DFT results

PET-MAD-S 1.6 (machine-learned potential) gives V2Pd [Fmmm] (remark: doubtful: it relaxed to a cell whose proportions differ from the given one's by over 8%) an atomic volume of 13.7 Å3/atom. DFT (r2SCAN) gives IrRh2 [P-3m1, trigonal] an intrinsic resistivity at 300 K of 5.4 uOhm cm. DFT (r2SCAN) gives Ti2ZnGe3 [Amm2] (+1% biaxial strain in the (100) plane) a length of lattice vector a of 3.643 Å, a b of 3.708 Å, a length of lattice vector c of 14.11 Å, a density of 6.605 g/cm3, a mean nearest-neighbour (NN) spacing of 2.618 Å and a shortest Ti nearest-neighbour distance of 2.624 Å. DFT (PBEsol) gives Ca2ZnAl3 [R-3m, rhombohedral] an out-of-plane (c-axis) ρλ product of 11.77 10⁻¹⁶ Ω m². LAK predicts that Sn5GeSi3C [Cm] (remark: doubtful: it includes the strain energy of another functional's geometry) has an E_form of 0.38 eV per atom. DFT (r2SCAN) predicts that K2CaZrS4 [P2/m] has a lowest q = 0 optical phonon frequency ν_opt (minus sign if imaginary) of 70.53 1/cm. DFT (r2SCAN) gives Na2InAlSe2S2 [C2] an average high-frequency dielectric constant of 4.321 and a long-wavelength index of refraction (isotropic average) of 2.079. hybrid DFT (HSE06) predicts that ordered KSn0.5Ge0.5Br3 [R3, rhombohedral] (in the unit cell of Ag2SnGeBr6) has a computed Eg of 0.77 eV. DFT (PBEsol) gives BaPtSeO6 [P312, trigonal] a lowest q = 0 optical phonon frequency ν_opt (minus sign if imaginary) of 90.09 1/cm, an average high-frequency dielectric constant of 4.785, a long-wavelength index of refraction (isotropic average) of 2.187 and a birefringence (ne − no) of -0.453. WC predicts that ordered Sr0.5Ca0.5S [P4/mmm, tetragonal] (biaxial ε∥ = +3%, (001) plane) has an atomic volume of 26.0 Å3/atom. hybrid DFT (HSE06) predicts that Cr2AlB [P63/mmc, hexagonal] has a computed Eg of 0.00 eV. DFT (PBEsol) predicts that Sc2Hf2O7 [C2/m, monoclinic] has an atomic volume of 14.3 Å3/atom. DFT (r2SCAN) gives ordered HfCuSiAs0.5P0.5 [P4mm, tetragonal] an atomic volume of 15.4 Å3/atom. When CsMgCl3 (P63/mmc) is measured, the band gap is 8.5 eV. DFT (r2SCAN) predicts that cubic perovskite CsMgCl3 has a computed minimum vertical band gap of 5.209 eV. Measurements on unstrained ZnS (4-layer polytype, P63mc) find a volume of 19.81 Å³/atom (diffraction). DFT (r2SCAN) predicts that 4H-ZnS [P63mc, hexagonal] (+0.8% [0001] uniaxial strain) has an atomic volume of 19.6 Å3/atom. DFT (r2SCAN) gives Ni2Ru3 [R-3m, rhombohedral] a mean density of states in a window of roughly ±0.2 eV centred on EF of 1.395 states/eV per atom. PBEsol+D3(BJ) predicts that BaLuO6I [P312, trigonal] (+3% (0001) biaxial strain, out-of-plane dimension fixed) has a computed Eg of 1.59 eV. PET-MAD-S 1.6+D3(BJ) (machine-learned potential) predicts that Ba2YAuO6 [Fm-3m, cubic] has a lowest q = 0 optical phonon frequency ν_opt (minus sign if imaginary) of -48.58 1/cm. PET-MAD-S 1.6 (machine-learned potential) gives W2TiSiC4 [P3m1, trigonal] an atomic volume of 12.2 Å3/atom. SevenNet-l3i5 (machine-learned potential) gives MgPtPdAl [F-43m, cubic] an E_form of -0.92 eV per atom. DFT (PBEsol) gives ScZn2 [Imma, orthorhombic] (in the unit cell of TmZn2) a mean nearest-neighbour (NN) spacing of 2.682 Å and an average nearest-neighbor distance at the 16-coordinate Sc site of 3.249 Å. DFT (r2SCAN) gives inverse Heusler Mn2NiGa [F-43m, cubic] a magnetization M of 2.21 μB per atom. r2SCAN+rVV10 predicts that 2H-NbSe2 has a lowest q = 0 optical phonon frequency ν_opt (minus sign if imaginary) of 18.54 1/cm. hybrid DFT (HSE06) gives MoN2F4 [P-1, triclinic] (pressure: 2 GPa) a magnetization M of 0.29 μB per atom.